formula & symmetry & case & functional & remark & result & measured \\
\hline
TaNbP$_{2}$ & Cm & (010) face, film thickness 8.4 Å & GGA-PBE & - & nearest-neighbor distance averaged over all atoms 2.473 Å; distance between the top and bottom atomic planes of the slab 6.709 Å; shortest interatomic distance 2.385 Å & - \\
Sn$_{3}$Ge$_{4}$Si$_{3}$ & Cm & V$_\text{Si}^{0}$ (next to 1 Ge and 3 Si), relative to the pure elements, supercell of 30 atoms & DFT-LDA & doubtful: it includes the strain energy of another functional's geometry & formation energy 1.07 eV & - \\
Cd3S2Se & P3m1 & neutral Cd interstitial, 24-atom cell, from the pure elements & GGA-PBEsol & doubtful: it includes the strain energy of another functional's geometry & formation energy 1.95 eV & - \\
Ba2ZrTiO6 & Fm-3m & - & DFT-LDA & - & theoretical band gap E$_{g}$ 2.36 eV & Ba2ZrTiO6 (alloy, Pm-3m): band gap 3.3 eV (diffuse reflectance) \\